[HSE06+D3(BJ)] ordered In0.75Ga0.25SeI (P1): volume per atom = 32 Å3/atom
[DFT-PBEsol] Ni3RuSi8 (Pm-3m), under biaxial strain of +1.6% in the (001) plane: volume per atom = 14 Å3/atom
[DFT-r2SCAN] alpha-AlF3 (R-3c): volume per atom = 11 Å3/atom [experimental value: volume = 10.90 Å³/atom (diffraction)]
[PET-MAD-S 1.6+D3(BJ) (machine-learned potential)] AlGa2YN4 (I-4): volume per atom = 12 Å3/atom
[SG4] Zn3BeS4 (I-42m): volume per atom = 18 Å3/atom
[DFT-HSE06] ZrCu2P2 (P-3m1), +1.5% uniaxial deformation along [0001]: volume per atom = 16 Å3/atom
[vdW-DF2] 3R-NbS2: volume per atom = 22 Å3/atom
[DFT-PBEsol] ZnCoZr (Imma): volume per atom = 14 Å3/atom
[DFT-PBEsol] NbKRb2O4 (I-42m): volume per atom = 23 Å3/atom
[DFT (LDA)] BaRhIrSi2 (I-4m2): volume per atom = 19 Å3/atom
[DFT-r2SCAN] Tl2H2IBr3 (Fmm2): volume per atom = 30 Å3/atom
[PET-OMat-S (machine-learned potential)] InCuBe2Te4 (I-42m): volume per atom = 27 Å3/atom
[DFT-PBEsol] K4H4TeSSe2 (Cm): volume per atom = 25 Å3/atom
[PET-MAD-S 1.6 (machine-learned potential)] InAl4N5 (Imm2): volume per atom = 11 Å3/atom
[vdW-DF2] Ba2Sn (I4/mmm): volume per atom = 50 Å3/atom
[DFT-r2SCAN] InBr2I (P63/mmc): volume per atom = 48 Å3/atom